Calculated properties

Crystal & Symmetry & Case & Theory & Remark & Result & experiment \\
\hline
LiBi₂NbO₆ (lithium bismuth niobium oxide) & R3, #146 & ordering with R3 symmetry, 71% of pairs unlike & r2SCAN & doubtful: a label or description may not fit the structure that was computed & volume per atom 13 Å^3/atom & - \\
CdZn₄S₂Te₃ & Cm, #8 & - & PBEsol & - & effective mass of electrons 0.10 m_e & - \\
RhCo3Al4 & P4/mmm & - & MACE-MPA-0 (machine-learned potential) & - & volume per atom 12 Å^3/atom & - \\
Zr₅Ga₂C₃ (zirconium gallium carbide) & R-3m, #166 & - & PBEsol & - & electronic DOS in a window of about ±0.2 eV centered on the Fermi energy 0.309 states/eV per atom; Hill-averaged shear modulus G_H 103.2 GPa; Hill-averaged Young's modulus 250.8 GPa; c11 309.4 GPa; c12 81.13 GPa; c13 76.11 GPa & - \\
K2HgCl4 & C2/m & - & HSE06 & - & calculated lowest direct bandgap 4.253 eV & - \\
MgCd4Zn3S8 & P3m1 & +1.6% uniaxial strain along [0001] & PBEsol & - & orientationally averaged effective hole mass (harmonic average) 0.461 m_e; E_strain 1.431 meV atom⁻¹; uniaxial stress σ (positive in tension) 1.399 GPa & - \\
BaTa₄C₆ (barium tantalum carbide) & P4/mmm, #123 & - & PBEsol & - & compression modulus 175 GPa & - \\
CaHfN₂ (calcium hafnium nitride) & R-3m, #166 & atomic ordering with P2/m symmetry & r2SCAN & - & volume per atom 13 Å^3/atom & - \\
SrRhBr₆ (strontium rhodium bromide) & R-3m, #166 & - & SevenNet-0 (machine-learned potential) & - & Hill-averaged shear modulus G_H 4.05 GPa; Hill-averaged Young's modulus 10.98 GPa; c11 13.19 GPa; c12 7.50 GPa; c13 14.72 GPa; c33 43.11 GPa & - \\
AlMo₅ intermetallic & Cmmm, #65 & - & SevenNet-l3i5 (machine-learned potential) & - & volume per atom 16 Å^3/atom & - \\
KInP₂S₇ & C2, #5 & under 0.5 GPa & GW (G0W0 from r²SCAN) & - & calculated lowest direct bandgap 3.760 eV & - \\
Y₂TiCu₆ intermetallic & P6/mmm, #191 & - & r2SCAN & doubtful: it includes the strain energy of another functional's geometry & E_f -0.1 eV atom⁻¹ & - \\
MnPd₂Al₄ intermetallic & R-3m, #166 & - & BEEF-vdW & - & net magnetization 0.3 μB/atom & - \\
Ni₂AuCuIn₂ intermetallic & P-6m2, #187 & - & r2SCAN & - & E_f 0.1 eV atom⁻¹ & - \\
Cd5BeS3Te3 & Cm & -3.6% biaxial strain in the (001) plane & HSE06 & - & calculated band gap 1.5 eV & - \\
BaLiSeF & P4/nmm & - & PBEsol & - & ε_s 11 & - \\
Cd₇S₆Te & R-3m, #166 & - & PET-MAD-S 1.6 (machine-learned potential) & - & frequency of the lowest Γ-point optical mode (negative values denote imaginary frequencies) 31.80 1/cm & - \\
TaCo intermetallic & P4/nmm, #129 & - & SCAN+rVV10 & - & calculated band gap 0.0 eV & - \\
MnRu2Sb & Fm-3m & - & PBEsol & - & compression modulus 227 GPa & - \\
TaNbCr₂Co₂ intermetallic & Imm2, #44 & - & PET-OMat-S (machine-learned potential) & - & frequency of the lowest Γ-point optical mode (negative values denote imaginary frequencies) 106.7 1/cm & - \\
HoLa₂O₄Cl & P4/mmm, #123 & - & Hartree-Fock & - & volume per atom 20 Å^3/atom & - \\
C₅H₁₀N₂Te₂ & C2/c, #15 & under 4 GPa & r²SCAN+D3(BJ) & - & calculated band gap 1.3 eV & - \\
LaCdPb intermetallic & P6₃mc, #186 & - & HSE06 & doubtful & frequency of the lowest Γ-point optical mode (negative values denote imaginary frequencies) -35.55 1/cm & - \\
Y₄Au₃Sb (yttrium gold antimonide) & I4/mmm, #139 & in the Ca₄Au₃Sb lattice & PBEsol & - & average nearest-neighbor distance 3.059 angstrom; mean bond length between the Y site and its 14 nearest neighbours 3.353 angstrom & - \\
LaRu₂GeSi & I4mm, #107 & - & PBEsol+DMFT & - & largest paramagnetic-state d-shell local moment at long times 0.022 μ_B; highest instantaneous on-site magnetic moment of the d electrons 1.449 μ_B; mass enhancement m*/m 1.083 & - \\
ordered Sn₀.₇₅Ge₀.₂₅O₂ & Immm, #71 & - & HSE06 & - & calculated lowest direct bandgap 2.825 eV & - \\
InGa₄P₂As₃ & Imm2, #44 & -3% (001) biaxial strain & r2SCAN & - & effective mass of electrons 0.08 m_e & - \\
Zr₂TiWN₄ (zirconium titanium tungsten nitride) & C2/m, #12 & -1.5% (100) biaxial strain & r2SCAN & - & maximum first-shell Zr–neighbour separation r_max 2.266 angstrom; ε_⊥ (normal to the (100) plane) 1.399 % & - \\
NdCuSn3 & I4mm & - & MACE-MPA-0 (machine-learned potential) & not the ground state & volume per atom 25 Å^3/atom & - \\
In₂C₃N₆ & C2/m, #12 & - & r2SCAN & - & Hill-averaged shear modulus G_H 35.28 GPa; Hill-averaged Young's modulus 94.90 GPa; Poisson's ratio (Voigt–Reuss–Hill average) 0.345; polycrystalline P-wave velocity 5.727 km/s; S-wave velocity of the polycrystalline material 2.785 km/s & - \\
vanadium(IV) telluride & R3m, #160 & - & r²SCAN+D3(BJ) & - & volume per atom 26 Å^3/atom & VTe2 (C2/m): volume = 24.47 Å³/atom (diffraction) \\
Sc₄SiGeO₁₀ & I-4m2, #119 & [110], [001] shear strain component = +4.5% & HSE06 & - & calculated lowest direct bandgap 4.575 eV; E_strain 7.225 meV atom⁻¹; σ_shear 4.004 GPa & - \\